| crystal | space group | system | functional | remark | result | lab value |
|---|---|---|---|---|---|---|
| Ag2 S2 Se1 Te1 | Cmc2_1 | selenium-site antimony (Sb_Se), 1 in 4 | r²SCAN | - | unit-cell parameter a 11.20 Å; unit-cell parameter b 8.522 Å; lattice parameter c 6.672 Å; average nearest-neighbor distance at the 3-coordinate dopant site 2.768 Å; lattice volume change on a per-atom basis -1.592 % | - |
| Au3 Pt2 | R-3m | - | r²SCAN | - | unit-cell parameter a 2.847 Å; lattice parameter c 35.28 Å; calculated density 19.73 g/cm³; avg. NN distance rNN 2.847 Å; minimum atomic pair distance r_min 2.847 Å | - |
| Pd6 Pt1 Rh1 | P4/mmm | palladium-site cobalt (Co_Pd) (next to 8 Pd, 2 Pt and 2 Rh), 1 in 24 | GGA-PBEsol | - | unit-cell parameter a 3.856 Å; lattice parameter c 7.730 Å; average nearest-neighbor distance at the 12-coordinate dopant site 2.690 Å; lattice volume change on a per-atom basis -0.598 % | - |
| Fe | Fm-3m | lithium at a substitutional site (Li_Fe), 1 in 27 | GGA-PBEsol | doubtful | unit-cell parameter a 3.433 Å; average nearest-neighbor distance at the 12-coordinate dopant site 2.480 Å; lattice volume change on a per-atom basis 2.551 % | - |
| Ga2 Ni1 O4 | Imma | oxygen-site phosphorus (P_O) (next to 3 Ga and 1 Ni), 1 in 16 | r²SCAN | not the ground state | unit-cell parameter a 5.923 Å; unit-cell parameter b 5.966 Å; lattice parameter c 8.359 Å; average nearest-neighbor distance at the 4-coordinate dopant site 2.209 Å; lattice volume change on a per-atom basis 4.859 % | - |
| F4 Pb1 Pd1 | I4/mcm | - | r²SCAN | - | unit-cell parameter a 5.897 Å; lattice parameter c 10.78 Å | a = 5.873, c = 10.833 Å (KBrF4 type) |
| Ag1 Au1 Te1 | C2/m | silver-site zinc (Zn_Ag), 1 in 8 | GGA-PBEsol | - | unit-cell parameter a 7.453 Å; unit-cell parameter b 6.635 Å; lattice parameter c 5.661 Å; average nearest-neighbor distance at the 8-coordinate dopant site 2.808 Å; lattice volume change on a per-atom basis -0.449 % | - |
| Cr1 O4 Sc1 Zn1 | Imma | oxygen-site fluorine (F_O) (next to 2 Cr, 1 Sc and 1 Zn), 1 in 16 | GGA-PBEsol | - | unit-cell parameter a 5.887 Å; unit-cell parameter b 6.177 Å; lattice parameter c 8.486 Å; average nearest-neighbor distance at the 4-coordinate dopant site 2.237 Å; lattice volume change on a per-atom basis 1.595 % | - |
| C4 Hf5 O1 | C2/m | - | r²SCAN | - | unit-cell parameter a 10.81 Å; unit-cell parameter b 3.264 Å; lattice parameter c 8.002 Å | - |
| Sc2TaNbO8 | Immm | N substituting for O (next to 2 Sc and 1 Ta), 4.17% N | r²SCAN | - | unit-cell parameter a 6.263 Å; unit-cell parameter b 6.706 Å; lattice parameter c 6.860 Å; lattice volume change on a per-atom basis 0.589 % | - |
| B12 Ba1 Y1 | P4/mmm | - | r²SCAN | - | unit-cell parameter a 4.171 Å; lattice parameter c 8.352 Å | - |
| Al3 Au2 In1 | P-4m2 | - | r²SCAN | - | unit-cell parameter a 4.359 Å; lattice parameter c 6.129 Å | - |
| MgCd2Zn3O6 | Pm | - | r²SCAN | - | unit-cell parameter a 5.721 Å; unit-cell parameter b 3.314 Å; lattice parameter c 8.332 Å | - |
| Cu2FeSiS4 | Pmn21 | Ge substituting for Si, 1 in 4 | r²SCAN | - | unit-cell parameter a 7.410 Å; unit-cell parameter b 6.361 Å; lattice parameter c 6.120 Å; average nearest-neighbor distance at the 4-coordinate dopant site 2.249 Å; lattice volume change on a per-atom basis 0.819 % | - |
| Al2 B1 Fe6 | P-62m | - | GGA-PBEsol | - | unit-cell parameter a 6.361 Å; lattice parameter c 2.810 Å; calculated density 6.744 g/cm³; avg. NN distance rNN 2.245 Å; mean bond length at the Al site for 9-fold coordination 2.466 Å | - |
| Sc2 Te3 | R-3c | - | HSE | - | unit-cell parameter a 7.267 Å; lattice parameter c 19.92 Å; calculated density 5.169 g/cm³; avg. NN distance rNN 2.908 Å; mean bond length at the Te site for 4-fold coordination 2.920 Å | Sc2 Te3 (phase not stated): density = 5.29 g/cm³ |
| CeNiB4 | I4/mmm | - | r²SCAN | - | unit-cell parameter a 7.599 Å; lattice parameter c 8.573 Å | a = 7.626, c = 8.6 Å (298 K) |
| Cu2 La1 Y1 | Fm-3m | copper-site gold (Au_Cu), 1 in 16 | r²SCAN | - | unit-cell parameter a 7.142 Å; average nearest-neighbor distance at the 8-coordinate dopant site 3.126 Å; lattice volume change on a per-atom basis 0.809 % | - |
| Al1 Ga1 S3 | R32 | sulfur-site phosphorus (P_S) (site 1 of 2), 1 in 24 | HSE | - | unit-cell parameter a 6.110 Å; lattice parameter c 16.44 Å; average nearest-neighbor distance at the 4-coordinate dopant site 2.466 Å; lattice volume change on a per-atom basis 0.452 % | - |
| Cr2 Ir1 | Fd-3m | - | r²SCAN | - | unit-cell parameter a 6.630 Å | - |
| Ag2 In1 Sc1 | Fm-3m | - | r²SCAN | - | unit-cell parameter a 6.739 Å | a = 6.72 Å (diffraction) |
| Al3 V1 Zr2 | R-3m | - | GGA-PBEsol | - | unit-cell parameter a 5.280 Å; lattice parameter c 12.88 Å | - |
| Rb2 S4 Sn1 Th1 | P2/m | - | r²SCAN | - | unit-cell parameter a 7.409 Å; unit-cell parameter b 4.247 Å; lattice parameter c 7.951 Å | - |
| Ag1 Mg2 Pt9 | P4/mmm | magnesium-site gold (Au_Mg), 1 in 8 | r²SCAN | - | unit-cell parameter a 3.943 Å; lattice parameter c 11.87 Å; average nearest-neighbor distance at the 12-coordinate dopant site 2.804 Å; lattice volume change on a per-atom basis 0.368 % | - |